Within r2SCAN meta-GGA, Ba₃BiAs₄ in Immm, no. 71 ([001] axis strained uniaxially by +2.25%) is found to have a lattice constant a of 4.857 Å, a lattice constant b of 6.422 Å, a lattice constant c of 17.54 Å, a density of 5.588 g/cm³, a mean distance to the nearest neighbour of 2.869 Å and a shortest distance from As to its first shell of neighbours of 2.445 Å.

ordered AlP₀.₅As₀.₅ in R3m, no. 160 (under biaxial strain of -2.4% in the (101̄0) plane) was studied in HSE06 hybrid DFT, where its lattice constant a equals 6.731 Å, its lattice constant b equals 3.965 Å, its lattice constant c equals 6.655 Å, its density equals 3.170 g/cm³, its mean distance to the nearest neighbour equals 2.361 Å and its shortest distance from Al to its first shell of neighbours equals 2.335 Å.

Sc3CoAg2 in Cmmm (+1.2% biaxial strain in the (001) plane) was studied in r2SCAN meta-GGA, where its lattice constant a equals 4.689 Å, its lattice constant b equals 14.02 Å, its lattice constant c equals 6.716 Å, its density equals 6.162 g/cm³, its mean distance to the nearest neighbour equals 2.779 Å and its shortest distance from Sc to its first shell of neighbours equals 2.683 Å.

Within r²SCAN+rVV10, TiVMn₂S₈ in P1̄, no. 2 (P1̄-ordered, unlike-pair fraction 67%) is found to have a lattice constant a of 6.542 Å, a lattice constant b of 6.578 Å, a lattice constant c of 6.694 Å, a density of 3.515 g/cm³ and a mean distance to the nearest neighbour of 2.354 Å.

Within rVV10, ordered GeS₀.₅Se₀.₅ in R3m, no. 160 is found to have a lattice constant a of 3.815 Å, a lattice constant c of 23.41 Å, a density of 4.327 g/cm³ and a mean distance to the nearest neighbour of 2.586 Å.

ordered Si₀.₅Ge₀.₁₂₅Sn₀.₃₇₅ in P3m1, no. 156 (under biaxial strain of +1.6% in the (0001) plane) was studied in r2SCAN meta-GGA, where its lattice constant a equals 4.233 Å, its lattice constant c equals 13.59 Å, its density equals 4.263 g/cm³, its mean distance to the nearest neighbour equals 2.527 Å, its shortest distance from Ge to its first shell of neighbours equals 2.545 Å and its longest distance from Ge to its first shell of neighbours equals 2.678 Å.

BeZnTe₂ in P4̄m2, no. 115 (under biaxial strain of -1.5% in the (001) plane) was studied in DFT (PBEsol), where its lattice constant a equals 4.057 Å, its lattice constant c equals 5.963 Å, its density equals 5.576 g/cm³, its mean distance to the nearest neighbour equals 2.482 Å, its shortest distance from Be to its first shell of neighbours equals 2.444 Å and its longest distance from Be to its first shell of neighbours equals 2.444 Å.

Within DFT (PBEsol), α-WO₃ in P4/ncc, no. 130 ([001] axis strained uniaxially by +1.5%) is found to have a lattice constant a of 5.257 Å, a lattice constant c of 7.950 Å, a density of 7.009 g/cm³, a mean distance to the nearest neighbour of 1.833 Å, a shortest distance from O to its first shell of neighbours of 1.765 Å and a longest distance from O to its first shell of neighbours of 1.901 Å. Experiment gives unstrained WO3 (P21/c) a density of 7.16 g/cm³ (specific gravity). Experiment gives unstrained WO3 (P4/ncc) a = 5.288, c = 7.863 Å (diffraction).